infinite-layer SrCuO2 (P4/mmm), at 2 GPa; HSE12s+SOC; mean atomic volume: 13 Å³ per atom
Ge2Te5 (C2/m); PBEsol; mean atomic volume: 30 Å³ per atom
VW4Ge3 (I4/mcm), +1.5% biaxial strain in the (001) plane; PBEsol; mean atomic volume: 15 Å³ per atom
Ti2SiGeO8 (I-4m2); PBEsol; mean atomic volume: 10 Å³ per atom
IrSbTe (Pmn21); MACE-MPA-0 (machine-learned potential); mean atomic volume: 23 Å³ per atom
ThSi2-type YSi2 (I41/amd), +1% biaxial strain in the (110) plane; LDA; mean atomic volume: 19 Å³ per atom; vs experimental value: unstrained YSi2 (P6/mmm): volume = 17.53 Å³/atom (diffraction)
Zn-Ga-Mg compound Zn2GaMg (Pmma), -1% uniaxial strain along [001]; HSE06; mean atomic volume: 17 Å³ per atom
NaCl-type KBr, +1.5% uniaxial strain along [111]; r²SCAN; mean atomic volume: 36 Å³ per atom; vs experimental value: unstrained KBr (Fm-3m): volume = 35.94 Å³/atom (diffraction)
NaIF (I4/mmm); r2SCAN-L; mean atomic volume: 24 Å³ per atom
CoNi3 (P4/nmm); PET-OMat-S (machine-learned potential); mean atomic volume: 11 Å³ per atom
Mo-Fe-Ir-Sn compound MoFeIrSn (R3m); PET-OMat-S (machine-learned potential); mean atomic volume: 16 Å³ per atom
Ti-Mo compound TiMo5 (Cmmm); HSEsol+SOC; mean atomic volume: 15 Å³ per atom
CO2 (P21/c); r²SCAN; mean atomic volume: 8 Å³ per atom; vs experimental value: CO2 (Pa-3): volume = 14.82 Å³/atom (150 K, diffraction)
Tl2PuCl6 (P-3m1); r²SCAN; mean atomic volume: 30 Å³ per atom
Mg-Y-Sn compound Mg3Y4Sn (R-3m), -2.4% uniaxial strain along [11-20]; PET-OMAD-S (machine-learned potential); mean atomic volume: 26 Å³ per atom
Ga4Al3InAs6P2 (Cm); PET-OMAD-S (machine-learned potential); mean atomic volume: 23 Å³ per atom